First-principles data

Crystal & Space group & System & Method & Remark & Result & experiment \\
\hline
CaZn7O8 & P3m1 & - & r2SCAN+rVV10 & - & calculated widest gap in the density of states around E_F 1.473 eV; calculated ε(lowest unoccupied) − ε(highest occupied) 1.473 eV & - \\
IrSnSe & P21/c & - & GGA-PBEsol & - & calculated widest gap in the density of states around E_F 0.521 eV; calculated ε(lowest unoccupied) − ε(highest occupied) 0.521 eV & - \\
CaPb4S5 & I4/m & - & GGA-PBEsol & - & calculated widest gap in the density of states around E_F 0.967 eV; calculated ε(lowest unoccupied) − ε(highest occupied) 0.967 eV & - \\
Rb3AuSn4 & Pmmn & Hg at the Au position (HgAu), 1 out of 4 & HSE & doubtful & calculated widest gap in the density of states around E_F 0.420 eV & - \\
YSc5InN7 & Cm & neutral N vacancy (VN) (site 7 of 7), 28-site supercell & HSE & - & calculated widest gap in the density of states around E_F 1.223 eV; calculated ε(lowest unoccupied) − ε(highest occupied) 0.000 eV & - \\
ZrS2 & - & two-dimensional (2D) nanosheet & HISS & - & calculated widest gap in the density of states around E_F 2.502 eV; calculated ε(lowest unoccupied) − ε(highest occupied) 2.502 eV & - \\
Ag3PSe4 & Pmn21 & - & LDA & - & calculated widest gap in the density of states around E_F 0.310 eV; calculated ε(lowest unoccupied) − ε(highest occupied) 0.310 eV & - \\
ordered W0.5Mo0.5Se2 & R3m & - & HSEsol & - & calculated widest gap in the density of states around E_F 1.399 eV; calculated ε(lowest unoccupied) − ε(highest occupied) 1.399 eV & W0.5Mo0.5Se2 (monolayer, P63/mmc): optical gap = 1.63 eV (monolayer, 12 K, photoluminescence) \\
24R-SiC & - & W at the Si position (WSi) (site 4 of 8), dopant: W, 4.17% & HSE & - & calculated widest gap in the density of states around E_F 1.108 eV; calculated ε(lowest unoccupied) − ε(highest occupied) 0.462 eV; net spin magnetisation per cell 2 Bohr magnetons; largest single-site spin moment (m_max) 0.953 Bohr magnetons & undoped SiC (24R, R3m): band gap = 2.73 eV (indirect, exciton energy gap, free-exciton binding energy not added, low temperature, optical absorption and luminescence) \\
kesterite-type Cu2ZnGeS4 & - & In at the Ge position (InGe), 1 out of 4 & HSE & - & calculated widest gap in the density of states around E_F 1.773 eV; calculated ε(lowest unoccupied) − ε(highest occupied) 0.000 eV & undoped Cu2ZnGeS4 (kesterite, I-4): band gap = 1.85 eV (direct) \\
Cd3Zn4Te7 & R3m & - & LDA & - & calculated widest gap in the density of states around E_F 0.630 eV; calculated ε(lowest unoccupied) − ε(highest occupied) 0.630 eV & - \\
Ca2ZnN2 & I4/mmm & - & PBE0 & - & calculated widest gap in the density of states around E_F 2.330 eV; calculated ε(lowest unoccupied) − ε(highest occupied) 2.330 eV & band gap = 1.6 eV (crystalline Ca2ZnN2, powder) \\
In5As3S3 & Pm & Cd at the In position (CdIn) (next to 4 As), 1 out of 15 & TPSSh & doubtful & calculated widest gap in the density of states around E_F 0.601 eV; net spin magnetisation per cell 0.000 Bohr magnetons; largest single-site spin moment (m_max) 0.000 Bohr magnetons & - \\
Cu3Mo2O9 & P-1 & Zn at the Cu position (ZnCu) (site 1 of 3), 1 out of 6 & r2SCAN+rVV10 & - & calculated widest gap in the density of states around E_F 1.093 eV; calculated ε(lowest unoccupied) − ε(highest occupied) 1.093 eV & - \\
Sn4GeS4Se6 & P3m1 & - & MS-PBEl & - & calculated widest gap in the density of states around E_F 0.244 eV; calculated ε(lowest unoccupied) − ε(highest occupied) 0.244 eV & - \\
Sc4InAlN6 & Pmm2 & neutral N vacancy (VN) (site 4 of 6), 48-site supercell & EV93 & - & calculated widest gap in the density of states around E_F 0.472 eV; calculated ε(lowest unoccupied) − ε(highest occupied) 0.000 eV & - \\
Cu2Al2Se3Te & C2 & Ag at the Cu position (AgCu), dopant: Ag, 25% & GW (G0W0 from PBEsol) & - & calculated widest gap in the density of states around E_F 1.718 eV; calculated ε(lowest unoccupied) − ε(highest occupied) 1.718 eV & - \\
ordered Ge0.2Si0.8 & I41/a & - & r2SCAN+SOC & - & calculated widest gap in the density of states around E_F 0.726 eV; calculated ε(lowest unoccupied) − ε(highest occupied) 0.726 eV & Ge0.2Si0.8 (alloy, amorphous): optical gap = 1.62 eV (film, hydrogenated (a-Si1-xGex:H), glow discharge) \\
Y3PO3 & P-1 & F substituting for O (site 3 of 3), 1 in 12 & GGA-PBEsol & - & calculated widest gap in the density of states around E_F 1.138 eV; calculated ε(lowest unoccupied) − ε(highest occupied) 0.000 eV & - \\
high-temperature hexagonal BaAl2O4 & - & Fe at the Al position (FeAl), dopant: Fe, 25% & HSE & - & calculated widest gap in the density of states around E_F 4.725 eV; calculated ε(lowest unoccupied) − ε(highest occupied) 4.725 eV; net spin magnetisation per cell 5 Bohr magnetons; largest single-site spin moment (m_max) 4.097 Bohr magnetons & BaAl2O4 (P63): optical gap = 6.5 eV (roughly, at 10 K, by ultraviolet excitation spectroscopy, on a powder) \\
BaOsF6 & R-3m & - & r2SCAN+rVV10 & - & calculated widest gap in the density of states around E_F 2.183 eV; calculated ε(lowest unoccupied) − ε(highest occupied) 0.625 eV & - \\
Cs2InBiI6 & R-3 & - & mBEEF & - & calculated widest gap in the density of states around E_F 1.089 eV; calculated ε(lowest unoccupied) − ε(highest occupied) 1.089 eV & - \\
AgCuFe2O4 & P-6m2 & neutral antisite Cu on the Fe sublattice (CuFe), 32-site supercell & HSE & doubtful & calculated widest gap in the density of states around E_F 0.603 eV; calculated ε(lowest unoccupied) − ε(highest occupied) 0.603 eV; net spin magnetisation per cell 33 Bohr magnetons; largest single-site spin moment (m_max) 4.223 Bohr magnetons & - \\
K2TeBr6 & P21/c & - & GW (G0W0 from PBE) & - & calculated widest gap in the density of states around E_F 3.884 eV; calculated ε(lowest unoccupied) − ε(highest occupied) 3.884 eV & optical gap = 2.17 eV (optical) \\
RbAg3Se2 & P-3m1 & - & GGA-PBEsol & - & calculated widest gap in the density of states around E_F 1.510 eV; calculated ε(lowest unoccupied) − ε(highest occupied) 1.510 eV & - \\
Ba2V2O7 & P-1 & - & HSE & - & calculated widest gap in the density of states around E_F 4.566 eV; calculated ε(lowest unoccupied) − ε(highest occupied) 4.566 eV & - \\
BaPbOsO6 & P312 & neutral interstitial H (H_{i}), 27-site supercell & HSE & - & calculated widest gap in the density of states around E_F 0.923 eV; calculated ε(lowest unoccupied) − ε(highest occupied) 0.000 eV & - \\
Rb2FeSe2O6 & R-3m & neutral antisite Fe on the Se sublattice (FeSe), 44-site supercell & r²SCAN & - & calculated widest gap in the density of states around E_F 0.800 eV; calculated ε(lowest unoccupied) − ε(highest occupied) 0.000 eV & - \\
RbKAuP & Ama2 & neutral interstitial H (H_{i}), 32-site supercell & HSE & - & calculated widest gap in the density of states around E_F 1.393 eV; calculated ε(lowest unoccupied) − ε(highest occupied) 0.000 eV & - \\
Rb3KZn2Ge2 & Pm & - & GW (G0W0 from r2SCAN) & - & calculated widest gap in the density of states around E_F 0.983 eV; calculated ε(lowest unoccupied) − ε(highest occupied) 0.983 eV & - \\
CsRb3Zn2Sn2 & Pm & Li at the Zn position (LiZn), 1 out of 8 & r2SCANh & - & calculated widest gap in the density of states around E_F 0.406 eV; net spin magnetisation per cell 1 Bohr magnetons; largest single-site spin moment (m_max) 0.187 Bohr magnetons & - \\
Cu2CdSnSSe3 & Cm & - & r2SCAN0 & doubtful & calculated widest gap in the density of states around E_F 1.747 eV & - \\